Computed values

AgBiP2S6 (P-1) by r²SCAN+D4 => volume 22.1 Å³ per atom; vs measured: volume 21.67 Å³/atom (293 K, diffraction)
B2 rhodium aluminide by r²SCAN+D4 => volume 13.1 Å³ per atom
indium trifluoride (R-3c) by revTPSS => volume 16.3 Å³ per atom; vs measured: volume 15.19 Å³/atom (diffraction)
As₂Br₃Cd₄ (Pa-3) by HSEsol => lattice constant a 12.618 Å; vs measured: a = 12.625 Å (150 K, diffraction)
orthorhombic perovskite strontium hafnium oxide (Pnma) by HSEsol => formation energy -3.56 eV per atom; vs measured: formation enthalpy -426.26 kcal/mol (298 K)
orthorhombic IrV by revPBE => lattice constant a 5.838 Å, lattice constant b 6.780 Å, lattice constant c 2.824 Å; vs measured: a = 5.791, b = 6.756, c = 2.796 Å (diffraction, on the paper's own axes)
rhombohedral Bi2Se3 (R-3m) by PBEsol => longitudinal speed of sound 2.75 km/s, transverse speed of sound 1.63 km/s, Debye temperature 170 K; vs measured: Debye temperature 182 K
1T-ZrSe2 (P-3m1) by r²SCAN+D4 (remark: the highest polar mode's) => TO phonon at Γ 251 cm⁻¹
cadmium dichloride (R-3m) by AM05 (remark: it relaxed far from the starting structure) => volume 40.8 Å³ per atom; vs measured: volume 24.94 Å³/atom (diffraction)
cadmium silicon diphosphide chalcopyrite by LDA => isotropic shear modulus 42.8 GPa, isotropic Young's modulus 110 GPa, isotropic Poisson's ratio 0.291, elastic constant C11 131 GPa, elastic constant C12 66.1 GPa, elastic constant C13 70.8 GPa
NaCl-type lithium bromide by HSE06 => static dielectric constant 17.2; vs measured: static permittivity 13.2 (table mostly at 300 K)
NiO (Fm-3m) by BLYP (remark: in its own antiferromagnetic order) => magnetic moment 0.00 μB per atom
cubic Laves phase Co₂Nb by RPBE => magnetic moment 0.23 μB per atom
kyawthuite (bismuth antimonate) by PBE0 (remark: of the electrons alone, at long wavelengths) => refractive index 2.14, birefringence 0.113
titanium(III) oxybromide (Pmmn), geometry from r2SCAN+U with rVV10 dispersion by LAK => theoretical band gap 0.48 eV; vs measured: band gap 1.65 eV
L12 FePd₃ by r²SCAN0 => lattice constant a 3.854 Å; vs measured: a = 3.848 Å (L1_2)